Simulation summary

crystal; space group; case; functional; remark; result; experiment
InMo3Se3 (indium molybdenum selenide); #176; -; r2SCAN; -; net spin moment 0.00 Bohr magnetons per atom; -
β-BiI; C2/m; -; HSE06; without spin-orbit coupling; calculated electronic band gap 1.25 eV; band gap 0.12 eV (at 316 K, by angle-resolved photoemission, on a single crystal)
LaRu2Si (lanthanum ruthenium silicide); #63; -; r2SCAN; -; net spin moment 0.00 Bohr magnetons per atom; -
La2Mo3O12; C2/c; -; r2SCAN+U; -; "shear modulus μ 29 GPa; elastic modulus (E) 74 GPa"; -
cubic Laves phase YCo2; #227; -; r2SCAN; -; "mass density 7.44 g/cm^3; formation energy with respect to competing phases 51 meV atom⁻¹; atomization energy per atom 4.61 eV atom⁻¹; total DOS at the Fermi energy 1.05 per eV per atom"; -
Sc2IrIn8 intermetallic; #123; (100) facet; r2SCAN; -; surface energy γ 0.86 J/m2; -
Pu3Co intermetallic; #63; no spin; r2SCAN; -; "mass density 19.75 g/cm^3; atomization energy per atom 2.81 eV atom⁻¹; total DOS at the Fermi energy 1.876 per eV per atom"; Pu3Co (orthorhombic, Cmcm): density 14.76 g/cm³ (X-ray density)
CdP2 (cadmium diphosphide); #98; -; r2SCAN+rVV10; -; "shear modulus μ 28.9 GPa; elastic modulus (E) 74 GPa"; -
ZnSe2 (zinc diselenide); #113; -; r2SCAN+rVV10; -; "shear modulus μ 19 GPa; elastic modulus (E) 46 GPa"; -
TeSe; P3121; -; r2SCAN+rVV10; -; V/N 30.3 A^3/atom; -
L10 NiPt; -; -; r2SCAN; -; E_f -0.13 eV atom⁻¹; Pt0.5Ni0.5 (alloy, Fm-3m): formation enthalpy -9.264 kJ/mol (298 K, solid solution, from solid Pt and Ni)
BiTiRuO6 (bismuth titanium ruthenium oxide); #149; -; HSE06; -; calculated direct band gap 1.67 eV; -
zinc-blende cadmium sulfide; -; -; the RPA on formation and cohesion (on r2SCAN's orbitals); -; "cohesive energy E_coh from ACFDT-RPA 2.65 eV atom⁻¹; formation energy from exact exchange plus RPA correlation (EXX+RPA) -0.78 eV atom⁻¹"; "formation enthalpy -147.6 kJ/mol (powder, 298 K, oxide melt drop solution calorimetry); CdS (P63mc): cohesive energy 2.84 eV per atom (heats of formation)"
Li2Ni3RhO8 (lithium nickel rhodium oxide); #12; -; r2SCAN+U; -; "maximum local magnetic moment 1.54 Bohr magnetons; saturation magnetisation μ_0M_s 0.00 T"; -
NbNiRh2; R-3m; -; r2SCAN; -; "mass density 10.74 g/cm^3; formation energy with respect to competing phases 11 meV atom⁻¹; atomization energy per atom 5.96 eV atom⁻¹; total DOS at the Fermi energy 0.65 per eV per atom"; -
Ca4 H6 O1; #186; -; HSE06; -; E_f -0.97 eV atom⁻¹; -
BaTi2O5; Pnma; -; r2SCAN+U; -; net spin moment 0.00 Bohr magnetons per atom; -
In4SnSe8 (indium tin selenide); #160; -; G₀W₀@HSE06; -; "minimum direct energy gap E_g from HSE06-based G₀W₀ 0.90 eV; excess of the smallest direct quasiparticle bandgap over the fundamental one in one-shot GW from HSE06 0.12 eV"; -
GaAlSb2; P-4m2; -; derived from G₀W₀@HSE06; -; one-shot GW bandgap correction ΔE_g on top of HSE06 0.27 eV; -
brownmillerite dicalcium aluminate (411); -; -; r2SCAN; may be polar; surface energy γ 1.66 J/m2; -
ZrFeSi (zirconium iron silicide); #62; -; r2SCAN; -; calculated electronic band gap 0.00 eV; -
N1 Te3 Y3; #14; -; r2SCAN+rVV10; -; E_f -1.79 eV atom⁻¹; -
Mn5Co6Ge (manganese cobalt germanide); #71; -; r2SCAN; -; E_f -0.17 eV atom⁻¹; -
La2 O9 Si3; #176; -; G₀W₀@HSE06; -; "minimum direct energy gap E_g from HSE06-based G₀W₀ 7.88 eV; excess of the smallest direct quasiparticle bandgap over the fundamental one in one-shot GW from HSE06 0.28 eV"; -